Relaxed structures from a DFT study of Ge on Se's site in PbSe (Fm-3m)

They can include metastable forms and reference structures, such as a clean host or a free molecule. Learned potentials proposed many of the starting structures, and made any amorphous part.

A periodic cell (GePb27Se26, charge -2), relaxed in HSE06:
54
Lattice="9.2109 0 -9.2109 0 9.2109 -9.2109 9.2109 9.2109 0" pbc="T T T"
Pb 9.237 9.229 -18.401
Pb 12.295 12.283 -18.243
Pb 12.282 9.382 -15.353
Ge 12.285 12.281 -15.351
Pb 15.169 12.278 -15.37
Pb 12.276 15.179 -15.358
Se 15.382 15.368 -15.368
Se 9.193 9.197 -15.331
Pb 9.393 12.283 -15.343
Pb 12.265 12.278 -12.464
Se 9.189 6.158 -12.254
Se 6.137 9.194 -12.29
Pb 9.22 9.23 -12.295
Se 12.27 9.193 -12.254
Pb 15.326 9.223 -12.309
Se 15.361 12.279 -12.275
Pb 9.217 15.331 -12.298
Pb 15.323 15.332 -12.313
Se 12.269 15.369 -12.255
Se 9.183 12.284 -12.247
Se 9.212 3.076 -9.215
Pb 3.077 6.118 -9.188
Pb 9.233 6.129 -9.193
Se 6.173 6.155 -9.236
Se 12.304 6.16 -9.234
Se 3.095 9.197 -9.231
Pb 6.132 9.23 -9.205
Se 9.229 9.201 -9.197
Pb 12.291 9.237 -9.184
Se 15.385 9.199 -9.234
Se 6.181 12.282 -9.242
Pb 9.249 12.285 -9.176
Se 12.296 12.283 -9.2
Pb 15.342 12.281 -9.207
Pb 6.128 15.331 -9.208
Se 9.228 15.371 -9.198
Pb 6.105 6.109 -6.155
Se 6.173 9.192 -6.156
Pb 15.321 9.233 -6.152
Pb 3.072 3.07 -6.142
Se 6.139 3.069 -6.148
Pb 0.027 6.116 -6.138
Se 3.076 6.125 -6.138
Se 9.191 6.161 -6.122
Pb 9.243 9.238 -6.136
Se 12.287 9.228 -6.138
Se 9.225 12.284 -6.13
Se 3.067 3.07 -3.076
Pb 6.1 3.067 -3.114
Pb 3.059 6.112 -3.107
Se 6.135 6.154 -3.08
Pb 12.272 9.233 -3.102
Pb 9.218 12.281 -3.082
Se 9.191 9.201 -3.042

A periodic cell (GePb27Se26, charge +2, net moment 2 μB), relaxed in HSE06:
54
Lattice="9.2109 0 -9.2109 0 9.2109 -9.2109 9.2109 9.2109 0" pbc="T T T"
Pb 9.229 9.214 -18.403
Ge 13.125 13.117 -15.463
Se 9.153 9.191 -15.398
Se 14.928 14.885 -15.406
Pb 6.166 9.161 -15.307
Se 9.162 6.128 -12.337
Se 6.104 9.158 -12.327
Se 12.256 9.267 -12.345
Se 15.366 12.204 -12.297
Se 9.211 12.276 -12.331
Pb 12.357 12.346 -12.269
Se 12.212 15.424 -12.33
Pb 9.264 3.075 -12.187
Pb 6.147 6.097 -12.219
Pb 12.286 6.225 -12.184
Pb 9.241 9.198 -12.235
Pb 3.101 9.251 -12.172
Pb 6.218 12.227 -12.164
Pb 9.208 15.37 -12.193
Se 6.053 6.079 -9.257
Pb 9.253 12.279 -9.275
Se 12.253 12.336 -9.328
Se 9.174 3.06 -9.248
Pb 12.345 3.147 -9.218
Pb 9.206 6.148 -9.222
Pb 3.067 6.206 -9.234
Se 12.202 6.189 -9.242
Se 15.281 9.149 -9.22
Pb 6.168 9.153 -9.213
Se 9.144 9.2 -9.249
Se 3.007 9.262 -9.23
Pb 12.306 9.263 -9.248
Se 6.1 12.223 -9.224
Pb 15.399 12.221 -9.231
Pb 6.123 15.275 -9.192
Se 9.123 15.328 -9.243
Se 6.248 2.884 -6.177
Se 9.061 6.121 -6.184
Se 2.928 6.305 -6.179
Se 6.083 8.996 -6.173
Se 12.238 9.407 -6.196
Se 9.378 12.269 -6.205
Pb 9.108 3.004 -6.114
Pb 6.161 6.078 -6.082
Pb 0.053 6.16 -6.117
Pb 11.977 6.538 -6.06
Pb 3.103 9.159 -6.103
Pb 9.235 9.192 -6.116
Pb 3.104 3.119 -6.03
Pb 6.51 11.903 -5.993
Se 3.08 3.136 -3.074
Se 6.084 6.071 -3.1
Se 9.182 9.214 -3.132
Pb 6.185 9.135 -2.96

A periodic cell (GePb27Se26, charge +4), relaxed in DD-RSH-CAM:
54
Lattice="9.2109 0 -9.2109 0 9.2109 -9.2109 9.2109 9.2109 0" pbc="T T T"
Pb 6.215 9.238 -15.351
Se 15.373 15.388 -15.376
Pb 9.255 6.22 -15.328
Se 9.348 9.352 -15.193
Ge 10.893 10.997 -13.962
Se 12.094 9.34 -12.442
Se 9.236 6.012 -12.323
Pb 6.21 6.182 -12.264
Pb 12.322 6.202 -12.277
Pb 3.131 9.24 -12.261
Se 6.074 9.231 -12.319
Se 9.271 12.037 -12.341
Pb 6.179 12.31 -12.271
Se 15.408 12.289 -12.301
Pb 9.239 15.358 -12.253
Se 12.291 15.438 -12.327
Pb 9.043 8.992 -12.052
Pb 12.574 12.566 -12.013
Pb 6.222 3.106 -9.274
Se 9.225 3.069 -9.272
Pb 3.125 6.228 -9.256
Se 3.073 9.24 -9.28
Se 6.146 6.152 -9.237
Pb 9.251 6.192 -9.219
Se 12.288 6.178 -9.248
Pb 0.039 9.208 -9.23
Pb 6.207 9.23 -9.218
Pb 12.346 9.234 -9.231
Se 15.349 9.249 -9.231
Se 6.154 12.304 -9.232
Pb 9.222 12.311 -9.22
Se 12.284 12.318 -9.175
Se 9.232 15.341 -9.238
Se 9.219 9.224 -9.133
Pb 8.946 3.349 -6.429
Pb 3.356 8.98 -6.384
Pb 3.156 3.171 -6.208
Se 3.084 6.167 -6.172
Se 9.238 6.222 -6.176
Pb 12.387 6.345 -6.185
Se 6.217 9.232 -6.173
Se 12.339 9.192 -6.209
Pb 6.309 12.371 -6.194
Se 9.18 12.353 -6.167
Se 6.103 3.104 -6.146
Pb 6.232 6.227 -6.136
Pb 9.254 9.237 -6.13
Pb 0.026 3.066 -3.074
Se 6.145 6.142 -3.106
Se 3.1 3.142 -3.042
Se 9.179 9.121 -3.041
Pb 6.22 9.203 -3.046
Pb 3.15 3.168 -0.162
Pb 6.212 6.202 -0.015

A periodic cell (GePb27Se26, charge +2), relaxed in DD-RSH-CAM:
54
Lattice="9.2109 0 -9.2109 0 9.2109 -9.2109 9.2109 9.2109 0" pbc="T T T"
Ge 12.917 13.104 -15.482
Se 9.194 9.225 -15.383
Se 14.788 14.725 -15.365
Pb 12.346 9.33 -15.345
Pb 15.366 18.36 -15.317
Pb 9.204 3.066 -12.268
Se 9.174 6.13 -12.325
Se 6.133 9.14 -12.284
Pb 9.23 9.191 -12.274
Se 12.287 9.317 -12.307
Se 9.255 12.285 -12.304
Pb 12.291 12.317 -12.264
Se 12.233 15.443 -12.29
Pb 12.266 6.257 -12.185
Pb 3.087 9.24 -12.24
Pb 6.228 12.193 -12.191
Se 15.381 12.183 -12.246
Pb 15.338 15.269 -12.21
Pb 9.211 15.366 -12.212
Se 12.329 12.378 -9.395
Se 9.256 3.055 -9.261
Pb 9.204 12.26 -9.262
Se 6.088 6.032 -9.242
Pb 9.224 6.131 -9.22
Pb 3.058 6.219 -9.226
Se 12.25 6.193 -9.195
Pb 6.181 9.122 -9.223
Se 15.327 9.117 -9.195
Pb 0.012 9.199 -9.208
Se 9.191 9.187 -9.229
Pb 12.304 9.233 -9.23
Se 3.051 9.286 -9.243
Se 6.152 12.182 -9.205
Pb 15.406 12.182 -9.229
Pb 6.134 15.257 -9.208
Se 9.173 15.323 -9.248
Pb 9.13 3.039 -6.156
Se 8.995 6.116 -6.173
Se 12.3 9.582 -6.178
Se 9.403 12.314 -6.207
Se 6.285 2.831 -6.135
Pb 3.057 3.193 -6.094
Pb 6.102 6.034 -6.096
Pb 0.087 6.205 -6.126
Se 2.929 6.444 -6.137
Pb 11.906 6.551 -6.066
Se 6.091 8.923 -6.137
Pb 9.251 9.235 -6.144
Pb 6.389 11.871 -6.044
Se 9.21 9.22 -3.122
Se 3.109 3.181 -3.004
Se 6.077 6.029 -3.02
Pb 6.176 9.125 -2.985
Pb 3.106 3.057 -0.096

A periodic cell (GePb27Se26, charge +1, net moment 1 μB), relaxed in DD-RSH-CAM:
54
Lattice="9.2109 0 -9.2109 0 9.2109 -9.2109 9.2109 9.2109 0" pbc="T T T"
Pb 12.347 12.329 -18.391
Se 9.179 9.219 -15.386
Ge 12.823 12.957 -15.387
Se 14.754 14.699 -15.388
Pb 6.181 9.148 -15.311
Pb 12.386 9.372 -15.331
Se 9.168 6.138 -12.319
Se 6.124 9.15 -12.312
Pb 9.263 9.211 -12.256
Se 12.279 9.3 -12.324
Se 15.372 12.193 -12.266
Se 9.238 12.287 -12.311
Pb 12.342 12.36 -12.303
Pb 15.337 15.272 -12.254
Se 12.227 15.431 -12.289
Pb 12.281 6.231 -12.212
Pb 3.108 9.272 -12.224
Pb 6.204 12.211 -12.207
Pb 9.213 15.363 -12.204
Se 6.088 6.053 -9.276
Pb 9.25 12.28 -9.255
Se 12.298 12.353 -9.298
Se 9.223 3.058 -9.248
Pb 9.217 6.132 -9.218
Pb 3.065 6.208 -9.213
Se 12.236 6.198 -9.249
Pb 6.178 9.126 -9.221
Se 15.315 9.122 -9.22
Pb 0.038 9.219 -9.185
Se 9.175 9.188 -9.237
Se 3.041 9.268 -9.242
Pb 12.32 9.275 -9.214
Se 6.148 12.19 -9.234
Pb 15.396 12.197 -9.238
Pb 6.102 15.238 -9.166
Se 9.148 15.33 -9.241
Se 6.313 2.823 -6.161
Se 8.976 6.11 -6.171
Se 2.913 6.444 -6.159
Se 6.073 8.909 -6.169
Se 12.287 9.547 -6.182
Se 9.398 12.305 -6.199
Pb 9.176 3.066 -6.139
Pb 3.081 3.203 -6.091
Pb 6.095 6.019 -6.09
Pb 0.086 6.208 -6.125
Pb 11.93 6.464 -6.081
Pb 9.302 9.256 -6.127
Pb 6.356 11.874 -6.059
Se 6.092 6.055 -3.068
Se 9.197 9.224 -3.127
Pb 0.046 3.081 -3.042
Se 3.097 3.158 -3.04
Pb 6.179 9.127 -2.979

A periodic cell (GePb27Se26), relaxed in DD-RSH-CAM:
54
Lattice="9.2109 0 -9.2109 0 9.2109 -9.2109 9.2109 9.2109 0" pbc="T T T"
Pb 12.331 12.281 -18.334
Pb 12.284 9.287 -15.353
Pb 15.257 12.256 -15.413
Pb 12.276 15.28 -15.356
Pb 15.338 18.389 -15.351
Se 9.209 9.243 -15.338
Pb 9.296 12.285 -15.295
Ge 12.293 12.312 -15.34
Se 15.394 15.372 -15.325
Pb 12.224 12.258 -12.377
Pb 9.192 3.074 -12.256
Se 9.241 6.153 -12.276
Se 6.165 9.234 -12.257
Pb 9.207 9.174 -12.297
Pb 15.349 9.215 -12.282
Se 12.302 9.255 -12.251
Se 9.279 12.3 -12.315
Pb 15.345 15.349 -12.285
Pb 12.282 18.395 -12.295
Se 15.415 12.295 -12.221
Se 12.31 15.374 -12.242
Pb 9.21 0.004 -9.212
Pb 6.162 3.072 -9.233
Se 9.181 3.082 -9.238
Pb 9.219 6.132 -9.205
Se 12.29 6.139 -9.206
Pb 3.068 6.155 -9.187
Se 6.148 6.151 -9.181
Pb 15.344 6.181 -9.192
Se 3.084 9.236 -9.213
Pb 6.124 9.171 -9.218
Se 9.22 9.226 -9.203
Pb 12.263 9.182 -9.199
Se 15.361 9.233 -9.185
Pb 9.219 12.278 -9.206
Se 12.258 12.295 -9.175
Se 9.215 15.354 -9.208
Se 6.106 12.298 -9.145
Pb 9.225 9.182 -6.159
Se 9.241 12.3 -6.163
Se 6.147 3.107 -6.083
Se 3.096 6.106 -6.117
Se 9.217 6.139 -6.132
Pb 0.026 6.16 -6.143
Pb 6.115 6.156 -6.129
Se 6.173 9.26 -6.121
Se 12.296 9.285 -6.127
Pb 12.28 12.254 -6.141
Se 3.132 3.104 -3.07
Pb 6.136 3.071 -3.074
Pb 3.083 6.154 -3.095
Pb 9.233 6.183 -3.074
Se 9.237 9.233 -3.062
Se 6.174 6.147 -3.039

A periodic cell (GePb27Se26, charge -1, net moment 1 μB), relaxed in DD-RSH-CAM:
54
Lattice="9.2109 0 -9.2109 0 9.2109 -9.2109 9.2109 9.2109 0" pbc="T T T"
Pb 12.308 12.291 -18.326
Pb 12.283 9.318 -15.367
Ge 12.291 12.28 -15.367
Pb 15.219 12.263 -15.414
Pb 12.262 15.232 -15.383
Se 15.39 15.365 -15.35
Se 9.204 9.206 -15.345
Pb 9.33 12.292 -15.326
Pb 12.225 12.262 -12.442
Se 9.215 6.151 -12.269
Se 6.155 9.212 -12.277
Pb 9.208 9.2 -12.31
Se 12.293 9.214 -12.261
Se 9.228 12.287 -12.275
Se 15.39 12.282 -12.253
Pb 18.406 12.284 -12.291
Pb 15.321 15.341 -12.318
Se 12.291 15.367 -12.258
Se 9.206 3.077 -9.23
Pb 3.073 6.138 -9.207
Se 6.166 6.147 -9.216
Pb 9.217 6.133 -9.216
Se 12.297 6.14 -9.231
Pb 15.338 6.146 -9.211
Se 3.087 9.205 -9.233
Pb 6.119 9.2 -9.223
Se 9.226 9.214 -9.208
Pb 12.278 9.209 -9.206
Se 15.377 9.209 -9.216
Se 6.154 12.283 -9.206
Pb 9.217 12.286 -9.207
Se 12.281 12.276 -9.2
Pb 15.352 12.28 -9.233
Se 9.226 15.36 -9.208
Pb 6.1 6.131 -6.154
Pb 9.234 9.212 -6.155
Pb 15.32 9.206 -6.159
Se 9.234 12.281 -6.154
Pb 12.275 12.273 -6.163
Se 6.151 3.077 -6.119
Pb 0.018 6.143 -6.149
Se 3.087 6.117 -6.138
Se 9.204 6.142 -6.134
Se 6.177 9.214 -6.139
Se 12.294 9.237 -6.144
Se 3.104 3.082 -3.068
Pb 6.109 3.071 -3.109
Pb 3.063 6.136 -3.121
Se 6.156 6.147 -3.063
Pb 9.217 6.154 -3.089
Pb 6.124 9.213 -3.094
Se 9.215 9.215 -3.057
Pb 12.269 9.208 -3.115
Pb 0.009 0.01 -0.001

A periodic cell (GePb27Se26, charge -2), relaxed in DD-RSH-CAM:
54
Lattice="9.2109 0 -9.2109 0 9.2109 -9.2109 9.2109 9.2109 0" pbc="T T T"
Pb 9.237 9.23 -18.401
Pb 12.297 12.284 -18.257
Pb 12.283 9.368 -15.353
Ge 12.285 12.281 -15.35
Pb 15.183 12.277 -15.372
Pb 12.276 15.193 -15.358
Se 15.383 15.367 -15.369
Se 9.192 9.198 -15.331
Pb 9.38 12.284 -15.34
Pb 12.263 12.278 -12.45
Se 9.187 6.158 -12.253
Se 6.136 9.194 -12.29
Pb 9.218 9.229 -12.293
Se 12.269 9.194 -12.253
Pb 15.326 9.223 -12.309
Se 15.36 12.279 -12.277
Pb 9.215 15.332 -12.296
Pb 15.323 15.332 -12.313
Se 12.267 15.367 -12.255
Se 9.182 12.284 -12.247
Se 9.213 3.076 -9.213
Pb 3.078 6.121 -9.189
Pb 9.234 6.129 -9.193
Se 6.174 6.155 -9.238
Se 12.304 6.159 -9.235
Se 3.096 9.198 -9.233
Pb 6.134 9.229 -9.207
Se 9.229 9.201 -9.197
Pb 12.293 9.234 -9.184
Se 15.387 9.198 -9.235
Se 6.181 12.282 -9.242
Pb 9.247 12.285 -9.178
Se 12.296 12.283 -9.205
Pb 15.347 12.281 -9.212
Pb 6.13 15.332 -9.209
Se 9.228 15.371 -9.198
Pb 6.106 6.113 -6.156
Se 6.174 9.193 -6.157
Pb 15.323 9.23 -6.153
Pb 3.071 3.07 -6.142
Se 6.143 3.068 -6.148
Pb 0.025 6.119 -6.137
Se 3.076 6.129 -6.138
Se 9.19 6.16 -6.122
Pb 9.242 9.235 -6.134
Se 12.287 9.224 -6.138
Se 9.22 12.284 -6.13
Se 3.067 3.07 -3.072
Pb 6.103 3.067 -3.111
Pb 3.057 6.115 -3.105
Se 6.134 6.155 -3.081
Pb 12.271 9.229 -3.1
Pb 9.214 12.281 -3.078
Se 9.19 9.201 -3.04

A periodic cell (GePb27Se26, charge +2, net moment 2 μB), relaxed in DD-RSH-CAM:
54
Lattice="9.2109 0 -9.2109 0 9.2109 -9.2109 9.2109 9.2109 0" pbc="T T T"
Pb 9.225 9.212 -18.405
Ge 13.11 13.101 -15.459
Se 9.157 9.192 -15.396
Se 14.932 14.886 -15.398
Pb 9.132 12.216 -15.329
Pb 15.374 18.355 -15.31
Se 9.166 6.128 -12.336
Se 6.107 9.158 -12.325
Se 12.26 9.268 -12.346
Se 15.368 12.204 -12.291
Se 9.217 12.278 -12.334
Pb 12.357 12.346 -12.298
Se 12.218 15.426 -12.329
Pb 9.266 3.075 -12.196
Pb 6.147 6.097 -12.224
Pb 12.287 6.225 -12.191
Pb 9.241 9.199 -12.238
Pb 3.101 9.254 -12.18
Pb 6.217 12.227 -12.17
Pb 9.209 15.37 -12.197
Se 6.055 6.079 -9.254
Pb 9.249 12.279 -9.276
Se 12.254 12.337 -9.329
Se 9.173 3.06 -9.247
Pb 12.335 3.143 -9.198
Pb 9.203 6.148 -9.222
Pb 3.064 6.205 -9.228
Se 12.204 6.19 -9.237
Se 15.282 9.149 -9.216
Pb 6.163 9.154 -9.213
Se 9.145 9.201 -9.245
Se 3.008 9.262 -9.226
Pb 12.302 9.265 -9.247
Se 6.096 12.224 -9.217
Pb 15.392 12.222 -9.226
Pb 6.121 15.277 -9.188
Se 9.124 15.328 -9.239
Se 6.258 2.885 -6.174
Se 9.057 6.119 -6.18
Se 2.925 6.31 -6.174
Se 6.082 8.995 -6.17
Se 12.242 9.407 -6.194
Se 9.384 12.269 -6.207
Pb 6.147 6.066 -6.086
Pb 0.042 6.158 -6.119
Pb 11.975 6.53 -6.066
Pb 3.101 9.182 -6.106
Pb 9.234 9.192 -6.119
Pb 3.118 3.133 -6.036
Pb 6.505 11.901 -5.993
Se 3.084 3.138 -3.071
Se 6.088 6.07 -3.099
Se 9.185 9.215 -3.131
Pb 6.183 9.135 -2.964
